First-principles data

| Crystal | Symmetry | measured | Functional | Volume [Å³/atom] |
|---|---|---|---|---|
| cubic Ir3U | Pm-3m | volume 16.28 Å³/atom (diffraction) | r2SCAN meta-GGA | 16 |
| orthorhombic CoMnSi | - | volume 12.27 Å³/atom (diffraction) | DFT (PBE) | 12 |
| orthorhombic CuPtFe | Imm2 | - | r2SCAN meta-GGA | 13 |
| CaIrO3 | Pnma | CaIrO3 (Cmcm): volume 11.34 Å³/atom (diffraction) | r²SCAN+rVV10 | 11 |
| monoclinic VMnCoO5 | C2/c | - | r²SCAN+U | 12 |
| tetragonal FeMn2AgTe4 | P-4m2 | - | r2SCAN meta-GGA | 30 |
| U2Os2Ir | Cmcm | - | r2SCAN meta-GGA | 17 |
| rhombohedral GaAgCs2F6 | R-3m | - | r²SCAN+rVV10 | 18 |
| hexagonal TaRb3Te5 | P6_3/m | - | r²SCAN+rVV10 | 36 |
| tetragonal AuCuO | I4/mmm | - | HSE06 hybrid DFT | 16 |
| PrMg2Zn4 | P4/nmm | - | r2SCAN meta-GGA | 19 |
| CrCoB8 | P21212 | - | r2SCAN meta-GGA | 7 |
| triclinic Zr2AgNaF11 | P-1 | volume 14.99 Å³/atom (diffraction) | r2SCAN meta-GGA | 15 |
| FeCo2Ir2 | I4/mmm | - | r2SCAN meta-GGA | 13 |
| tetragonal In3Ir | P4_2/mnm | - | r2SCAN meta-GGA | 22 |
| CsKCo2O5 | R-3m | - | r2SCAN meta-GGA | 17 |
| Ta4CN3 | P-6m2 | - | r2SCAN meta-GGA | 11 |
| cubic germanium phosphide | Fm-3m | GeP (C2/m): volume 20.75 Å³/atom (90 K, diffraction) | r²SCAN+D4 | 17 |
| orthorhombic CuY3Li2Ge3 | Amm2 | - | DFT (PBEsol) | 19 |
| rhombohedral LuNaO2 | R3m | - | HSE06 hybrid DFT | 13 |
| LaCoGe | P4/nmm | volume 20.60 Å³/atom (diffraction) | DFT (PBE) | 21 |
| cubic InCo2Sc | Fm-3m | - | DFT (PBE) | 15 |
| monoclinic lithium bicarbonate | Cc | - | HSE06 hybrid DFT | 10 |
| monoclinic Fe2Mn2GeN5 | C2 | - | r2SCAN meta-GGA | 11 |
| trigonal MoNbTi | P-3m1 | - | DFT (PBE) | 17 |
| Ti5Nb | P-62m | - | r2SCAN meta-GGA | 18 |
| cubic In7Pt3 | Im-3m | volume 20.95 Å³/atom (293 K, diffraction) | DFT (PBE) | 22 |
| orthorhombic Ni10Na3O20 | Pmma | - | r²SCAN+rVV10 | 11 |
| orthorhombic AuLi3S2 | Ibam | volume 17.04 Å³/atom (153 K, diffraction) | DFT (PBE) | 17 |
| tetragonal SnMgU | P4/nmm | - | DFT (PBE) | 26 |
| ReO3Cl | Pmn21 | - | r²SCAN+rVV10 | 19 |
| MnCuAs | P4/nmm | - | r2SCAN meta-GGA | 16 |